TaBiSn$_2$O$_6$ in Pmm2 by r2SCAN+rVV10 → formation energy from the elements -1.82 eV atom⁻¹
Hf2ZrNbO8 in Pmm2 by SevenNet-0 (machine-learned potential) (remark: without LO-TO splitting) → top zone-centre optical mode 607 cm-1
S in P3$_1$21 by PBE (remark: doubtful: it relaxed to a cell whose proportions differ from the given one's by over 8%) → conduction-band effective mass 1.43 mₑ
CdZnTi2O6 in R3 by MACE-MPA-0 (machine-learned potential) → Hill shear modulus 47.60 GPa, Young's modulus E in the Hill approximation 129.7 GPa, C$_{11}$ 282.3 GPa, C$_{12}$ 142.4 GPa, C$_{13}$ 90.06 GPa, C$_{33}$ 226.2 GPa
pyrite-type PdS$_2$ in Pa$\bar{3}$ by r2SCAN+rVV10 → average DOS within approximately ±0.4 eV of the Fermi level 0.540 states/eV per atom, C$_{11}$ 98.73 GPa, C$_{12}$ 114.5 GPa, C$_{44}$ 36.06 GPa
ordered GaP$_{0.4}$As$_{0.6}$ in R3m, ε = +2.25% along [11$\bar{2}$0], all other strain components zero by PBE+D3(BJ) → computed bandgap energy 0.64 eV; vs expt.: unstrained GaP0.4As0.6 (alloy, F-43m): band gap = 1.91 eV (300 K)
Al$_2$Zr$_4$CN in P$\bar{3}$m1, +2.4% isotropic strain within the (0001) plane by optB88-vdW → average DOS within approximately ±0.2 eV of the Fermi level 0.314 states/eV per atom
PbSiN$_2$ in P3m1, -0.5% isotropic strain within the (0001) plane by PBE+rVV10L → hole effective mass (harmonic mean over directions) 0.415 mₑ
ordered K$_{0.4}$Na$_{0.6}$Br in I4/mmm by PBEsol → average volume per atom 30.0 Å³ per atom
tetragonal CsO$_2$ by PBEsol → average volume per atom 22.1 Å³ per atom; vs expt.: volume = 24.55 Å³/atom (diffraction)
VZnTl$_2$F$_7$ in Ima2 by PBE+U → average volume per atom 16.4 Å³ per atom
Ta$_2$Co in Fm$\bar{3}$m by SevenNet-0 (machine-learned potential) → average volume per atom 17.2 Å³ per atom; vs expt.: Ta2Co (I4/mcm): volume = 15.49 Å³/atom (diffraction)